DFT results

Formula, Space group, Case, Functional, Remark, Result, lab value
Ca₃SnTe₄, R3̄m, "neutral Sn vacancy defect (Vac_{Sn}), Sn-rich", r2SCAN meta-GGA, -, ΔEf 1.16 eV, -
ScNiRu, Imma, "(211) surface, no spin", r2SCAN meta-GGA, -, surface energy 2.17 J m⁻², -
CeRhSi₃, I4mm, -, r2SCAN meta-GGA, -, calculated E_gap 0.00 eV, "band gap 0 eV (a metal, no gap)"
NiAsO₃, P1, -, "r²SCAN+U, with HSE06's ε∞", -, static dielectric constant ε0 8.7, -
V₈Co, I4/mmm, -, r2SCAN meta-GGA, -, E_form -0.07 eV atom⁻¹, -
Hf3Se4, I4132, (310) surface, r²SCAN+rVV10, -, WF 4.31 eV, -
Co₂B (dicobalt boride), I4/mcm, (211) surface, RPBE, "on (211), nearest to B and Co", RPBE energy barrier for dissociative chemisorption of H₂O(g) 0.65 eV; activation barrier Ea for H₂O(ads) dissociation calculated with the RPBE functional 0.94 eV; DFT-RPBE transition state energy for dissociative chemisorption of H₂O 0.65 eV; dissociative chemisorption energy of H₂O with fragments on neighbouring sites at the RPBE level -0.07 eV, -
YRhO3, Pnma, (121) surface, GGA-PBEsol, -, surface energy 1.71 J m⁻², -
Al₇SbTe₁₆O₄₄, P1, -, r²SCANh, -, magnetic moment 0.00 Bohr magnetons per atom, -
tetragonal indium(III) sulfide, -, -, HSE06 hybrid DFT, -, crystallographic density Dx 4.51 g/cm3, density 4.63 g/cm³
TaVB₃, Cmcm, Sn as a dilute alloying solute, r2SCAN meta-GGA, -, Sn solution energy E_sol 4.15 eV; solution energy of Sn at the solubility limit 4.15 eV; Sn impurity relaxation volume Ω_rel 7.0 Å^3, -
Ti₁₈BC₁₅, C2/m, -, r2SCAN meta-GGA, -, calculated E_gap 0.00 eV, -
Ra₃SrTi₄O₁₂, I4mm, -, r²SCAN+rVV10, -, calculated E_gap 2.25 eV, -
CdZn₂S₃, Cc, -, HSE06 hybrid DFT, -, calculated smallest direct gap 2.82 eV; bandgap calculated with spin–orbit coupling (SOC) 2.80 eV, -
AgSbSe, Pnma, -, HSE06 hybrid DFT, -, hole Fermi surface complexity factor (HSE06) 0.8; mh* in the lightest direction (HSE06) 0.26 m0; largest eigenvalue of the HSE06 hole effective mass tensor 0.67 m0; minimum same-k energy spacing between the topmost valence band and the next near the valence band maximum in HSE06 0.11 eV; assured hole Fermi surface complexity factor (HSE06) 0.8; assured hole density-of-states effective mass (HSE06) 0.29 m0, -
Mg5ZrPd6, Immm, (001) surface, r2SCAN meta-GGA, -, surface energy 1.11 J m⁻², -
Ag2CuGeSe4, I-42m, "neutral Ag vacancy, Ag-rich", r²SCAN+rVV10, -, ΔEf 0.60 eV, -
η-Hf₃N₂, R3̄m, (011̄5) surface, r2SCAN meta-GGA, -, H₂ adsorption energy ΔE_ads in the molecular state from r2SCAN -0.19 eV, -
U3TiSn5, P63/mcm, -, r2SCAN meta-GGA, the magnetic order is undecided, magnetic moment 0.23 Bohr magnetons per atom, -
HgSnAs2, I-42d, (110) surface, r2SCAN meta-GGA, -, CH₄ adsorption energy ΔE_ads in the molecular state from r2SCAN -0.09 eV, -
TiZn, Fd3̄m, -, r2SCAN meta-GGA, -, crystallographic density Dx 6.01 g/cm3; energy relative to competing phases 89 meV atom⁻¹; cohesive energy (E_coh) 3.25 eV atom⁻¹; N(EF) 0.46 per eV per atom, -
AlZr₃N₄, Pm3̄m, (110) surface, r²SCAN+rVV10, -, WF 2.62 eV, -
Ti₃Rh₂, P4/mmm, -, r2SCAN meta-GGA, -, volume per atom 15.1 Å^3/atom, -
Bi₂SiO₅ (bismuth metasilicate), Cmc2₁, -, "HSE06 with spin-orbit coupling where it matters, at 300 K", -, electron density-of-states effective mass (HSE06) 0.77 m0, -
Au₂GeSe₂S, Cmc2₁, -, HSE06 hybrid DFT, -, calculated smallest direct gap 0.57 eV, -
Nd₃Ni₄Si₄, Immm, -, r2SCAN meta-GGA, -, volume per atom 17.2 Å^3/atom, -
wurtzite-derived Mg₂SbN₃, -, -, HSEsol, -, E_form -0.47 eV atom⁻¹, -
Bi4Si3O12, I-43d, -, G0W0@r²SCAN, -, calculated Eg (G0W0) 6.16 eV, "optical gap 4.35 eV (single crystal, transmission cut-off wavelength)"
Cu₂ZnGeSe₂S₂, C2, -, "the study of doping limits (r²SCAN, against HSE06's band edges)", -, "VBM-referenced Fermi energy at the hole-doping limit 0.19 eV; n-type dopability limit below the conduction-band minimum (CBM) 0.69 eV; higher of the two doping limits, each measured into the gap from its band edge 0.69 eV", -
NbV₃O₈, P2/m, -, r²SCAN+U, -, shear modulus 108 GPa; E 277 GPa, -
Zr₅In₃, P6₃/mcm, -, r2SCAN meta-GGA, -, magnetic moment 0.00 Bohr magnetons per atom, -
LiYb2Cl5, C2/c, -, r²SCAN+rVV10, -, crystallographic density Dx 5.18 g/cm3; energy relative to competing phases -1 meV atom⁻¹; cohesive energy (E_coh) 4.14 eV atom⁻¹, -